Formula & Symmetry & System & Theory & Remark & Result & expt. \\
\hline
ScV$_{2}$N$_{2}$Br & P$\bar{6}$m2, no. 187 & - & DFT-LDA & - & density of states within about 0.2 eV of the Fermi level 0.697 states/eV per atom & - \\
Zr3PtSi4 & Pm & - & SevenNet-0 (machine-learned potential) & - & shear modulus (Hill average) 36.21 GPa; Young's modulus (Hill average) 98.88 GPa; Poisson's ratio (Hill average) 0.366; longitudinal speed of sound in a polycrystal 4.962 km/s; transverse speed of sound in a polycrystal 2.284 km/s; elastic Debye temperature 295.8 K & - \\
Sr2BiNbO6 & I4/m & at 7.5 GPa & DFT-LDA & - & hole mass (harmonic mean over directions) 0.419 m_e & - \\
CuPt-ordered In2PAs & R3m & - & PBE0 & - & computed smallest direct gap 1.254 eV & - \\
TaNb5As2P4 & Imm2 & -1% uniaxial strain along [001] & DFT (PBEsol) & - & longest distance from Ta to its first shell of neighbours 2.542 Å; mean transverse strain 0.266 % & - \\
MgGe2TiTe5 & P3m1 & +0.75% shear strain between [1-100] and [0001] & rev-vdW-DF2 & - & computed band gap 0.00 eV & - \\
In$_{2}$Te$_{5}$ & I4/m, no. 87 & under uniaxial strain of +1.5% in the [001] direction & DFT (PBEsol) & - & energy relative to the unstrained cell 1.156 meV/atom; uniaxial stress, positive in tension 0.747 GPa & - \\
RuCu$_{3}$ & P4/mmm, no. 123 & - & vdW-DF & - & density of states within about 0.2 eV of the Fermi level 0.868 states/eV per atom; mean Fermi velocity 4.008 10⁵ m/s & - \\
antiperovskite Ca$_{3}$SnO & Pm$\bar{3}$m, no. 221 & - & LAK & - & volume 23.0 Å³ per atom & volume = 22.59 Å³/atom (diffraction) \\
trigonal Se & P3121 & +2% biaxial strain in the (0001) plane & MACE-MPA-0+D3(BJ) (machine-learned potential) & - & volume 29.5 Å³ per atom & unstrained Se (P3121): volume = 26.10 Å³/atom (diffraction) \\
wurtzite GaAs & P63mc & +2.4% biaxial strain in the (0001) plane, other dimensions held & DFT-LDA & doubtful: the gap is so narrow that the bands may be crossed or inverted & computed smallest direct gap 0.136 eV & unstrained GaAs (F-43m): band gap = 1.42 eV (300 K) \\
TiNb$_{2}$N$_{3}$ & Immm, no. 71 & - & DFT (PBE) & - & formation energy -1.23 eV per atom & - \\
Ge$_{2}$Si & C2/m, no. 12 & - & DFT (PBE) & - & formation energy 0.01 eV per atom & - \\
PdSi & P2$_{1}$3, no. 198 & - & SevenNet-0 (machine-learned potential) & - & lowest optical phonon at the zone centre (negative if imaginary) 38.68 cm⁻¹ & - \\
In$_{2}$Ag$_{3}$Bi$_{2}$ & C2/m, no. 12 & lattice parameters set to In$_{2}$Ag$_{3}$Sn$_{2}$ values & DFT (PBEsol) & - & density of states within about 0.2 eV of the Fermi level 0.366 states/eV per atom & - \\
PbCdSTe & P4/mmm, no. 123 & - & revPBE & - & density of states within about 0.2 eV of the Fermi level 0.140 states/eV per atom & - \\